First-principles data

1. C3TaTiV in Imm2: HSEsol calculated energy band gap 0.0 eV
2. LaPt3Rh2 in Cmmm: DFT (r2SCAN) calculated energy band gap 0.0 eV
3. N3Nb2Ti2 in C2/m: hybrid DFT (HSE06) calculated energy band gap 0.0 eV
4. C4SiTaZr2 in P3m1, (11-20) in-plane biaxial strain of +1.5%: rev-vdW-DF2 calculated energy band gap 0.0 eV
5. La2Pb3Pt in Imm2: DFT (r2SCAN) calculated energy band gap 0.0 eV
6. Ag2KPS4 in I-42m: hybrid DFT (HSE06) calculated energy band gap 2.4 eV; vs lab value: band gap 2.92 eV (powder, optical absorption edge)
7. Hf3Pt2SSe9 in P3m1, -0.5% strain applied along the [1-100] axis: RS-DDH+SOC calculated energy band gap 0.6 eV
8. Rh3Cu in P4/mmm, on the lattice of Ag3Cu: DFT (PBEsol) calculated energy band gap 0.0 eV
9. AsB4PSb2 in I-42m: TM calculated energy band gap 0.6 eV
10. CaLi2Pt in P4/mmm: rev-vdW-DF2 calculated energy band gap 0.0 eV
11. Si2Sn in I-4m2, (001) in-plane biaxial strain of +1%: GW (G₀W₀@r²SCAN) calculated energy band gap 0.7 eV
12. Hf4AsC2S in P-6m2, on the lattice of Hf4AuC2S: HSE03 calculated energy band gap 0.0 eV
13. BaI5La in C2/c: DD-r²SCANH+SOC calculated energy band gap 3.8 eV
14. Al2C4Mo3W3 in P-3m1: HISS calculated energy band gap 0.0 eV
15. Cu2MnSe4Si in I-42m: LC-ωPBE calculated energy band gap 6.7 eV
16. half-Heusler GaPtTa, -1% strain applied along the [110] axis: hybrid DFT (HSE06) calculated energy band gap 1.5 eV
17. kesterite-type CZTS, (001) in-plane biaxial strain of -2.4%: hybrid DFT (HSE06) calculated energy band gap 1.3 eV
18. HgMnO2Se2Sr2 in Cm: WC calculated energy band gap 0.6 eV
19. Pb3SSeTe2Zn in Pm, -1.2% strain applied along the [001] axis: HSE03 calculated energy band gap 1.1 eV
20. P2SSe2 in C2/m: rVV10 calculated energy band gap 0.3 eV
21. PdRb2S2 in Immm, +0.5% strain applied along the [100] axis: r²SCAN+SOC calculated energy band gap 1.3 eV
22. Cs2I5In2K in C2/m: DFT (PBEsol) calculated energy band gap 2.3 eV
23. stannite Cu2HgSiTe4 in I-42m, +0.8% uniaxial strain along [100]: PBEsol+D3 calculated energy band gap 0.0 eV
24. CaSe6Sr in P-4: HISS+SOC calculated energy band gap 2.3 eV
25. tin sesquiselenide in R-3m, using the Sn2Te3 cell parameters: hybrid DFT (HSE06) calculated energy band gap 0.0 eV
26. Al2Ti3W in P4/mmm: HSE12s calculated energy band gap 0.0 eV
27. MgZn3Ge4As8 in P1: rev-vdW-DF2 calculated energy band gap 0.2 eV
28. GaMoNi in I4mm, using the TaNiGa cell parameters: hybrid DFT (HSE06) calculated energy band gap 0.0 eV
29. HfTa4Ti in F-43m: hybrid DFT (HSE06) calculated energy band gap 0.0 eV
30. InPtRu2 in I4/mmm: hybrid DFT (HSE06) calculated energy band gap 0.0 eV
31. Hf2PtS8Sn in P3m1: HLE17 calculated energy band gap 1.1 eV
32. AgGa4AlS8 in P-42m: TM (remark: doubtful: the cell isn't fully relaxed) calculated energy band gap 1.5 eV